First-principles data

| compound | symmetry | system | method | remark | result | expt. |
|---|---|---|---|---|---|---|
| TiCo2In | Fm-3m | - | MS2 | - | density of states within about 0.2 eV of the Fermi level 0.523 states/eV per atom; mean Fermi velocity 3.317 10⁵ m/s; spin polarisation near the Fermi level 14.36 %; largest spin moment on one atom 0.884 μB | - |
| Be2Al2Si2P3N3 | P1, no. 1 | - | r2SCAN | - | density 2.874 g/cm³; mean distance to the nearest neighbour 1.892 Å; lattice constant a 5.672 Å; lattice constant b 5.787 Å; lattice constant c 6.197 Å; mean distance from N to its 4 nearest neighbours 1.879 Å | - |
| MgScPtCu | F-43m, no. 216 | - | r2SCAN | - | volume 16.3 Å³/atom | - |
| ordered AlSeCl0.5Br0.5 | Cm, no. 8 | on the lattice of Al2Te2ClBr | rVV10 | - | theoretical smallest direct gap 2.620 eV | - |
| PbHg4Se5 | I-4m2 | - | PBEsol+D3(BJ) | doubtful: it includes the strain energy of another functional's geometry | formation energy -0.16 eV/atom | - |
| MnFe2Hf3Sb6 | P-31m | - | r2SCAN | - | density of states within about 0.4 eV of the Fermi level 0.508 states/eV per atom; highest zone-centre vibration of the computed cell 261.9 cm⁻¹; energy of mixing from MnHfSb2 and FeHfSb2 in the P-3m1 structure 107.6 meV/atom | - |
| ordered In0.75Ga0.25Te0.5Se0.5 | R3m, no. 160 | +0.75% shear strain between [1-100] and [11-20] | r2SCAN+D3(BJ) | - | mean distance to the nearest neighbour 2.693 Å; shortest distance from Se to its first shell of neighbours 2.568 Å; longest distance from Se to its first shell of neighbours 2.664 Å | - |
| ordered Ca2IrIn0.5Ga0.5N | I4/mmm, no. 139 | - | rev-vdW-DF2 | - | formation energy -0.64 eV/atom | - |
| Ir2Rh | Immm, no. 71 | - | PBEsol | - | density of states within about 0.2 eV of the Fermi level 0.979 states/eV per atom; mean Fermi velocity 5.476 10⁵ m/s; shear modulus (Hill average) 219.8 GPa; Young's modulus (Hill average) 548.0 GPa; Poisson's ratio (Hill average) 0.246; longitudinal speed of sound in a polycrystal 5.796 km/s | - |
| WO2Cl2 (tungsten dichloride dioxide) | Pmc21, no. 26 | -1% biaxial strain in the (100) plane | HSE06 | - | theoretical band gap 2.99 eV | unstrained WO2Cl2 (Cc): band gap = 2.8 eV (UV-vis diffuse reflectance) |
| MnSc2O | R3m, no. 160 | - | r2SCAN | - | volume 15.2 Å³/atom | - |
| Co2Si3 | P-3m1 | - | PBEsol+DMFT | - | largest lasting moment of a d shell in the paramagnet 0.060 μB; largest instantaneous moment of a d shell 1.289 μB; mass enhancement of the quasiparticles 1.167 | - |
| Be4S3O | Amm2, no. 38 | - | HSE06 | - | theoretical band gap 3.43 eV | - |
| ordered Ga0.5Al0.5N | R3m, no. 160 | -1% uniaxial strain along [11-20] | r2SCAN | - | volume 10.9 Å³/atom | - |
| ordered CaMg0.5Cd0.5O2 | Cmmm, no. 65 | - | r2SCAN+D3(BJ)-ATM | - | electron effective mass 0.30 m_e | - |
| Rb2CsTcO4 | I-4, no. 82 | - | HSE06 | - | formation energy -1.56 eV/atom | - |
| CdSc2ZrO | P4/mmm | - | MS2 | - | volume 17.4 Å³/atom | - |
| KO (potassium peroxide) | P63/mmc, no. 194 | - | r2SCAN | without LO-TO splitting | highest zone-center phonon 795 cm-1 | KO (Cmce): highest zone-centre phonon = 762 cm⁻¹ (powder, Raman) |
| FeBe3 | P4/mmm | - | r2SCAN+SOC | not the ground state | density of states within about 0.4 eV of the Fermi level 0.401 states/eV per atom; largest spin moment on one atom 1.599 μB; largest orbital moment on one atom, in size 0.026 μB | - |
| CdZn3O4 | R-3m | - | HSE06 | - | theoretical smallest direct gap 1.948 eV | CdZn3O4 (alloy, P63mc): band gap = 2.46 eV (film, near-band-edge luminescence) |
| Ba2CuAl7 | P-4m2, no. 115 | - | HSE03 | - | theoretical band gap 0.00 eV | - |
| BaFe2SbAs | I4mm, no. 107 | on the lattice of BaMn2SbAs | LDA | - | magnetic moment 0.12 μB/atom | - |
| NaGdSe2 | R-3m, no. 166 | - | HSE06 | without LO-TO splitting | highest zone-center phonon 187 cm-1 | - |
| ordered Sn0.25Si0.375Ge0.375 | Cm, no. 8 | - | PET-OMat-S (machine-learned potential) | - | formation energy 0.07 eV/atom | - |
| SrAuPdSi2 | I-4m2, no. 119 | - | HSE12s+SOC | - | volume 19.0 Å³/atom | - |
| ordered Ga0.75Al0.25N | R3m, no. 160 | -0.8% uniaxial strain along [11-20] | HSE06 | - | theoretical smallest direct gap 3.436 eV; energy relative to the unstrained cell 0.696 meV/atom; uniaxial stress, positive in tension -2.515 GPa | Ga0.75Al0.25N (alloy, P63mc): band gap = 3.95 eV (film, 106 nm, 300 K, spectroscopic ellipsometry) |
| BeAg2SiTe4 | I-42m, no. 121 | - | r2SCAN+rVV10 | doubtful: it includes the strain energy of another functional's geometry | formation energy -0.11 eV/atom | - |
| ordered W0.75Mo0.25 | P4/mmm, no. 123 | - | PET-OMAD-S (machine-learned potential) | - | shear modulus (Hill average) 113.0 GPa; Young's modulus (Hill average) 299.6 GPa; elastic constant C11 436.9 GPa; elastic constant C12 210.8 GPa; elastic constant C13 211.3 GPa; elastic constant C33 439.8 GPa | - |
| CdSiPBi | I212121, no. 24 | - | BEEF-vdW | - | theoretical band gap 0.00 eV | - |
| ScV2N3 | Immm, no. 71 | - | r2SCAN | - | formation energy -1.46 eV/atom | - |
| ordered Ta1.5Nb0.5Rh2In | Amm2, no. 38 | -0.8% biaxial strain in the (010) plane | HSE06 | - | density of states within about 0.2 eV of the Fermi level 0.415 states/eV per atom; energy relative to the unstrained cell 1.996 meV/atom; mean in-plane stress, positive in tension -2.438 GPa | - |
| GaCl2Br | C2/m | at 6 GPa | rVV10 | - | theoretical smallest direct gap 3.168 eV | - |